DFT results

hexagonal Sb4GeTe7 [P-3m1, trigonal] | DFT-HSE06 | computed band gap: 0.50 eV; vs lab value: Sb4GeTe7 (amorphous): optical gap 0.5 eV (film, optical transmission)
CuCdSSe [Pmm2, orthorhombic] | DFT-PBE | transverse speed of sound in a polycrystal: 1.459 km/s | elastic Debye temperature: 171.4 K
Ag2BaS2 [P-3m1, trigonal] | DFT-PBE | hole mass (harmonic mean over directions): 0.352 m_e
double perovskite Cs2AgInF6 [Fm-3m] | DFT-PBEsol | static permittivity: 9.4
VNiRbF6 [Imma, orthorhombic] | PBE+U | largest spin moment on one atom: 1.890 μB
RuCrTiN3 [P3m1, trigonal], 6 GPa | DFT-PBEsol | lattice constant a: 3.035 Å | lattice constant c: 6.884 Å | density: 7.346 g/cm³ | mean distance to the nearest neighbour: 2.014 Å | mean distance from the Ru site to its 6 nearest neighbours: 2.127 Å
Al2GaN3 [P3m1, trigonal], P3m1 site ordering, fraction of unlike pairs = 33% | DFT-PBEsol | density: 4.258 g/cm³ | mean distance to the nearest neighbour: 1.904 Å | lattice constant a: 3.136 Å | lattice constant c: 15.18 Å
NbTaO5 [P2/m, monoclinic], (010)-plane biaxial strain: -1.5% | DFT-PBEsol (remark: doubtful) | mean electron mass: 0.61 m_e
Sn3S5Se [P3m1, trigonal], 1.5 GPa | r2SCAN+rVV10 | hole mass (harmonic mean over directions): 0.584 m_e
CoFe [Cmmm] | PBE+rVV10L (remark: doubtful: it includes the strain energy of another functional's geometry) | energy of formation: 0.03 eV/atom
rutile TiO2 [P42/mnm], at 6 GPa | PET-OMat-S (machine-learned potential) | volume: 10.4 Å³/atom; vs lab value: TiO2 (P42/mnm) at ambient pressure: volume 10.41 Å³/atom (diffraction)
GeSSe, sheet | DFT-HSE06 | computed band gap: 0.68 eV
rhombohedral antimony [R-3m, rhombohedral], (10-10)-plane biaxial strain: -1.5% | PET-OMat-S (machine-learned potential) | energy relative to the unstrained cell: 2.215 meV/atom | mean in-plane stress, positive in tension: -0.768 GPa
EuSiN2 [P3m1, trigonal] | DFT-PBE (remark: doubtful) | density of states within about 0.2 eV of the Fermi level: 0.336 states/eV per atom | spin polarisation near the Fermi level: 84.87 %
LiCH3O3 [Pna21] | PBEsol+D3 | computed band gap: 5.18 eV
Ga2YLaO6 [R32, rhombohedral], 10 GPa | MACE-MPA-0 (machine-learned potential) | volume: 11.2 Å³/atom